DFT results

orthorhombic ordered Cs₀.₅Rb₀.₅Cl₀.₇₅Br₀.₂₅ in Pmm2, No. 25, +0.8% biaxial strain in the (100) plane, {110} in the parent tetragonal cell
functional: HSE
calculated maximum bandgap in the neighbourhood of the Fermi energy: 5.789 eV
calculated energy separation between the highest filled and lowest empty states: 5.789 eV

4H-GeC, substitutional N on the C site (N_C) (site 2 of 2), -2% equibiaxial strain parallel to (0001), N doping level 25%
functional: GGA-PBEsol
calculated maximum bandgap in the neighbourhood of the Fermi energy: 0.847 eV
calculated energy separation between the highest filled and lowest empty states: 0.000 eV

tetragonal ordered Hf₀.₅Zr₀.₅O₂ in P4̄m2, No. 115, neutral Zr vacancy (V_Zr), 24-atom host supercell
functional: PBE0@PBE
calculated maximum bandgap in the neighbourhood of the Fermi energy: 3.445 eV
calculated energy separation between the highest filled and lowest empty states: 2.265 eV
net spin magnetic moment per cell: 4 μB
largest single-site spin moment (m_max): 0.416 μB

monoclinic ordered Ga₀.₂₅Al₀.₇₅P₀.₂₅Sb₀.₅As₀.₂₅ in Pm, No. 6
functional: DFT-LDA
calculated maximum bandgap in the neighbourhood of the Fermi energy: 0.731 eV
calculated energy separation between the highest filled and lowest empty states: 0.731 eV

orthorhombic ordered Ge₀.₂₅Si₀.₇₅O₂ in Cmmm, No. 65, substitutional Al on the Ge site (Al_Ge), 1-in-4 replacement
functional: GGA-PBE
calculated maximum bandgap in the neighbourhood of the Fermi energy: 3.738 eV
calculated energy separation between the highest filled and lowest empty states: 0.000 eV

δ-GaSe, substitutional Zn on the Ga site (Zn_Ga) (site 4 of 4), 1-in-24 replacement
functional: PBE+D3(BJ)
calculated maximum bandgap in the neighbourhood of the Fermi energy: 0.512 eV
calculated energy separation between the highest filled and lowest empty states: 0.000 eV
experiment: GaSe (P63mc): band gap = 3.5 eV (film, 1 layer, 77 K, scanning tunnelling spectroscopy)

CeAgZnAs2 in P3m1
functional: r²SCAN
calculated maximum bandgap in the neighbourhood of the Fermi energy: 0.239 eV
calculated energy separation between the highest filled and lowest empty states: 0.000 eV

GaAlS3 in R-3
functional: GGA-PBE
calculated maximum bandgap in the neighbourhood of the Fermi energy: 1.695 eV
calculated energy separation between the highest filled and lowest empty states: 1.695 eV

trigonal Mg₄AsBr₃Cl₂ in P31m, No. 157
functional: HSE06@PBE
calculated maximum bandgap in the neighbourhood of the Fermi energy: 3.019 eV
calculated energy separation between the highest filled and lowest empty states: 3.019 eV

Cd4HgS5 in Cm
functional: PBE+D3(BJ)
calculated maximum bandgap in the neighbourhood of the Fermi energy: 0.482 eV
calculated energy separation between the highest filled and lowest empty states: 0.482 eV

hexagonal InGaO₃ in P6₃/mmc, No. 194, substitutional Cd on the Ga site (Cd_Ga), 1-in-6 replacement
functional: HSEsol
calculated maximum bandgap in the neighbourhood of the Fermi energy: 1.935 eV
calculated energy separation between the highest filled and lowest empty states: 0.750 eV
net spin magnetic moment per cell: 1 μB
largest single-site spin moment (m_max): 0.238 μB
experiment: undoped InGaO3 (β-Ga2O3 type, C2/m): band gap = 3.3 eV (approximate)

hexagonal KZnP in P6₃/mmc, No. 194, substitutional In on the Zn site (In_Zn), 1-in-8 doping, with -1% equibiaxial strain parallel to (0001)
functional: PBE+U
remark: doubtful: the moment doesn't fit the electron count, so bands are partly filled on this k-mesh
calculated maximum bandgap in the neighbourhood of the Fermi energy: 0.675 eV
calculated energy separation between the highest filled and lowest empty states: 0.000 eV